How well do first-principles methods describe TiTe3O8 (Ia-3)?

Density: calculated: HSE06 hybrid DFT 5.39 g/cm³; r2SCAN meta-GGA 5.48 g/cm³; HSE06+D3 5.82 g/cm³ | expt.: 5.632 g/cm³ (winstanleyite, calculated from cell, X-ray); 5.57 g/cm³ (winstanleyite, measured specific gravity)
Static dielectric constant: calculated: r2SCAN meta-GGA 64.6 | expt.: 36 (ceramic, microwave, about 4 GHz, 12% porosity); 50 (cubic, microwave frequency, dense ceramic)
Volume: calculated: HSE06 hybrid DFT 14.33 Å³/atom; r2SCAN meta-GGA 14.1 Å³/atom; HSE06+D3 13.27 Å³/atom | expt.: 13.73 Å³/atom (diffraction); 13.71 Å³/atom (296 K, diffraction)